Simulation summary

triclinic CuWO4 (P-1) by MACE-MPA-0 (machine-learned potential) (remark: not the ground state) -> volume 11.9 Å³ per atom [measured: volume 11.10 Å³/atom (diffraction)]
hexagonal Au<sub>5</sub>Ag (P-6m2, No. 187) by HSE -> volume 17.6 Å³ per atom
rhombohedral In<sub>7</sub>P<sub>3</sub>Bi<sub>2</sub>Sb<sub>2</sub> (R3m, No. 160) by PET-OMAD-S (machine-learned potential) -> volume 31.2 Å³ per atom
cubic gallium(III) nitride by GGA-PBEsol -> volume 11.4 Å³ per atom [measured: GaN (P63mc): volume 11.52 Å³/atom (diffraction)]
trigonal Cd<sub>5</sub>SnS<sub>4</sub>Te<sub>2</sub> (P3m1, No. 156) by HISS -> volume 29.5 Å³ per atom
hexagonal BaPdP (P6<sub>3</sub>/mmc, No. 194) by vdW-DF3-opt2 -> volume 24.2 Å³ per atom
monoclinic bismuth tetroxide (C2/c, No. 15), -0.8% uniaxial strain along [100] by PET-OMat-S (machine-learned potential) -> volume 14.8 Å³ per atom [measured: unstrained BiO2 (C2/c): volume 13.98 Å³/atom (diffraction)]
hexagonal ordered Sn<sub>0.25</sub>Si<sub>0.75</sub> (P-6m2, No. 187) by GGA-PBEsol -> volume 23.2 Å³ per atom